Calculations on TaAlB (Cmcm) with r2SCAN yield a modulus of rigidity of 140 GPa and an elastic modulus (E) of 344 GPa.
With r2SCAN, we obtain for YB2C2 (P4/mbm) a modulus of rigidity of 131 GPa and an elastic modulus (E) of 318 GPa. Experimentally, it has a shear modulus of 87 GPa (polycrystal) and a Young's modulus of 207 GPa (polycrystal).
Calculations on Y2RuOs3 (P63/mmc) with r2SCAN yield a modulus of rigidity of 51 GPa and an elastic modulus (E) of 143 GPa.
With r2SCAN, we obtain for Tl6Si2O7 (P-3) a modulus of rigidity of 13 GPa and an elastic modulus (E) of 31 GPa.
Calculations on Nb2Cr3Al (R-3m) with r2SCAN yield a modulus of rigidity of 94 GPa and an elastic modulus (E) of 247 GPa.
Calculations on Ca2Ga2GeO7 (P21) with r2SCAN yield a modulus of rigidity of 35 GPa and an elastic modulus (E) of 92 GPa.
With r2SCAN, we obtain for lithium ditungstate (P-1) a modulus of rigidity of 30 GPa and an elastic modulus (E) of 77 GPa.
With r2SCAN, we obtain for Y2Mn5Co12 (R3m) a modulus of rigidity of 48 GPa and an elastic modulus (E) of 128 GPa.